Calculated properties

formula	space group	case	observed	theory	remark	bulk modulus B [GPa]
SnMgN₂	P3m1	with the lattice vectors of MgGeN₂	-	GGA-PBE	-	220
V₂NiMnO₇	C2	-	-	SevenNet-l3i5 (machine-learned potential)	not the ground state	107
Co₄ZnMnS₈	F4̄3m	-	-	PET-OMat-S (machine-learned potential)	-	89
Pt₂NaS₃	R3̄m	-	-	GGA-PBEsol	-	40
HgCdSSe	P3m1	-	-	GGA-PBE	-	47
Bi2S3	R-3m	-	Bi2S3 (Pnma): bulk modulus = 36.6 GPa	LDA	-	48
B2 RuGa	Pm-3m	-	-	PET-MAD-S 1.6 (machine-learned potential)	-	187
Nb₂ZrPb₃O₉	Pm	-	-	MACE-MPA-0 (machine-learned potential)	-	102
In₆PAs₅	P3m1	-	-	MACE-MPA-0 (machine-learned potential)	-	55
Cd₄YPO₄	P4/mmm	-	-	PET-OMat-S (machine-learned potential)	-	86
layered RhLiO₂	-	-	-	r²SCAN	-	135
Al₅P₃N₂	R3m	-	-	MACE-MPA-0 (machine-learned potential)	-	105
PtAs₂	Pa3̄	-	bulk modulus = 224 GPa (cubic pyrite, powder, synchrotron X-ray diffraction in diamond anvil cell)	rev-vdW-DF2	-	136
RuNiSi	F-43m	-	-	SevenNet-l3i5 (machine-learned potential)	-	323
Hg₂SSe	P3m1	-	-	MACE-MPA-0 (machine-learned potential)	-	43
Ga₂In₂Se₃Te	P3m1	-	-	PET-OMat-S+D3(BJ) (machine-learned potential)	-	28
ZnInAlS4	I-4	-	-	PET-MAD-S 1.6+D3(BJ) (machine-learned potential)	-	48
Al₄Cu₂NiAg	Pmmm	-	-	PET-OMat-S (machine-learned potential)	-	118
KBiTe2	R-3m	on the lattice of TlBiTe2	-	SevenNet-0 (machine-learned potential)	-	29
Sb₂ScAlO₆	C2/m	-	-	PET-OMat-S (machine-learned potential)	-	117
Ni₂Pt₃Co₃	Pmm2	-	-	PET-OMat-S (machine-learned potential)	-	168
PtTiSi2	Pmn21	-	-	PET-OMat-S (machine-learned potential)	-	146
Hg₂SeTe	R3m	-	-	r²SCAN	-	44
ScBSb₂	Cm	-	-	MACE-MPA-0 (machine-learned potential)	-	42
NbAlBa₂O₆	P4/mmm	with the lattice vectors of Pb₂AlNbO₆	-	GGA-PBE	-	194
Bi₂MnCr	P3̄m1	-	-	PET-OMat-S (machine-learned potential)	-	56
NiPt₂Os	P4/mmm	-	-	GGA-PBEsol	-	310
Ru₃GdSi₂	P6/mmm	-	-	MACE-MPA-0 (machine-learned potential)	-	174
AlFeBi₂O₆	R3	-	-	PET-OMat-S (machine-learned potential)	not the ground state	116
In2GaAs2P5	R3m	-	-	PET-OMat-S (machine-learned potential)	-	54
Cd2Zn2S3Se	P3m1	-	-	SevenNet-l3i5 (machine-learned potential)	-	56
SbGa3N4	Pm	-	-	PET-MAD-S 1.6 (machine-learned potential)	-	124